DFT results

According to DFT (r2SCAN), monoclinic Ni3Ta7O20 (C2/m, monoclinic) (remark: the magnetic order is undecided) has a net spin moment of 0.00 μB/atom.
According to r²SCAN+rVV10, CdSiAsP (I212121) has a ρ of 4.58 g cm⁻³, a decomposition energy (negative if stable) of 6 meV atom⁻¹ and a cohesive energy of 3.42 eV atom⁻¹.
According to DFT (PBEsol), cubic CaSn3 (Pm-3m, cubic) has a mean atomic volume of 25.8 Å³ per atom. Experiment gives CaSn3 (Pm-3m) a volume of 26.49 Å³/atom (diffraction).
According to a calculation of the electrons' pair interaction (RPA screening on LDA's bands), trigonal Sc6Ta3C6S2Br (P-3m1, trigonal) has a screened Coulomb interaction parameter μ of 0.20.